| Compound | Space group | Functional | Formation energy per atom [eV per atom] | expt. |
|---|---|---|---|---|
| monoclinic Tl6Ti2O7 | #12 | r²SCAN+rVV10 | -1.79 | - |
| L11 CoPt | - | r2SCAN | -0.05 | CoPt (P4/mmm): formation enthalpy = -25 kJ/mol, or -0.13 eV/atom (thermochemical compilation) |
| hexagonal PdBi | #194 | r2SCAN | -0.30 | - |
| Pb3CdO4 | P-43n | r2SCAN | -0.92 | - |
| tetragonal PdBi2 | - | optB86b-vdW | -0.21 | - |
| NaLaPt2O6 | Pmn21 | r2SCAN | -1.53 | - |
| monoclinic Th6AsS4 | #12 | r2SCAN | -1.70 | - |
| orthorhombic Pt2ZnGa2Ge | #62 | revTPSS | -0.43 | - |